crystal & space group & system & theory & remark & calculated energy gap [eV] & observed \\
\hline
Gadox (Gd2O2S) & - & - & DFT-PBEsol & - & 1.98 & optical gap 4.6 eV (roughly, at an unstated temperature) \\
Ba2 Br1 H3 & P-3m1 & - & hybrid DFT (HSE06) & - & 3.11 & - \\
MnRh2Al3 intermetallic & P4/mmm & - & DFT (LDA) & - & 0.00 & - \\
BeCd4Te5 (beryllium cadmium telluride) & I-4 & at 2 gigapascals & mTASK & - & 2.63 & - \\
LiCd2AlSe4 (lithium cadmium aluminum selenide) & I-4 & at 2 gigapascals & DFT (r2SCAN) & - & 2.35 & - \\
ordered Zr0.25Ti0.75F2 & R3m & - & HSE06+D3 & - & 2.20 & - \\
tetradymite-type Bi2Te2Se & - & +3.6% [11-20]/[1-100] shear strain & evGW0@r²SCAN & - & 0.62 & unstrained Bi2Te2Se (R-3m): band gap 0.3 eV \\
BaZnAsI & R-3m & - & rVV10 & doubtful: the gap is so narrow that the bands may be crossed or inverted & 0.07 & - \\
InN & F-43m & at 2.5 GPa & LAK & doubtful: the gap is so narrow that the bands may be crossed or inverted & 0.12 & InN (zincblende, F-43m) at ambient pressure: band gap 0.61 eV (direct) \\
P3 S2 Te1 Y6 & C2/m & +2.25% [100]/[010] shear strain & hybrid DFT (HSE06) & - & 0.00 & - \\
Cu2 O3 Si1 & Cmc2_1 & -0.8% (100) biaxial strain & PBEsol+D3 & - & 1.24 & - \\
ordered HgS0.75Te0.25 & R3m & - & hybrid DFT (HSE06) & - & 0.00 & - \\
Ta3Ru4Cu intermetallic & Pmmm & - & HISS & - & 0.00 & - \\
As4 Be1 Ge2 Zn1 & I-4 & +4.5% [100]/[001] shear strain & DFT (r2SCAN) & - & 0.65 & - \\
B2 Nb1 O6 Rb1 & R-3 & lattice fixed to that of KB2NbO6 & N12 & - & 2.58 & - \\
Al1 B1 Ga2 P4 & Amm2 & ε = -4.5% along [010], all other strain components zero & DFT-PBEsol & - & 0.52 & - \\
Hf2ZrAgN (hafnium zirconium silver nitride) & P4/mmm & - & HISS & - & 0.00 & - \\
Zn2ZrN2 (zinc zirconium nitride) & P-3m1 & - & hybrid DFT (HSE06) & - & 0.00 & - \\
Heusler TiCo2Al & Fm-3m & - & rVV10 & - & 0.00 & - \\
BeCu2I4 (beryllium copper iodide) & I-42m & - & GFN1-xTB (tight binding) & - & 3.78 & - \\
Ag2 O6 Si1 Te1 & R3 & - & RS-DDH+SOC & - & 3.12 & - \\
LiInSSe & I212121 & - & hybrid DFT (HSE06) & - & 2.93 & - \\
γ-Ni2SiO4 & - & +3% (111) biaxial strain & r²SCAN0 & - & 6.04 & - \\
ordered In0.4Ga0.6As0.8Sb0.2 & R3m & ε_biax = +2% in the (0001) plane, all other strains zero & hybrid DFT (HSE06) & - & 0.00 & - \\
Ni7PdSi4 (nickel palladium silicide) & I-42m & - & DFT (r2SCAN) & - & 0.00 & - \\
CaS2 (calcium sulfide) & Immm & - & LC-ωPBE & - & 6.42 & - \\
Sb2S2Se & R3m & - & M08-SO & - & 2.36 & Sb2S2Se (alloy, Pnma): band gap 1.42 eV (film, optical transmission) \\
ordered PbGeP0.5As1.5 & C2 & - & DFT (r2SCAN) & doubtful: so small a gap may close between the k-points & 0.08 & - \\
TiCu2Sn intermetallic & P4/mmm & lattice fixed to that of TiCu2Ge & HSEsol & - & 0.00 & - \\
MgZrN2 & R-3m & at 15 GPa & hybrid DFT (HSE06) & - & 1.86 & - \\
ScGaAlN3 (scandium gallium aluminum nitride) & I4mm & +4.5% (110) biaxial strain & hybrid DFT (HSE06) & - & 2.05 & - \\
Al1 B1 O4 Zn1 & I-4 & at 8 gigapascals & r²SCAN+D3(BJ)-ATM & - & 5.08 & - \\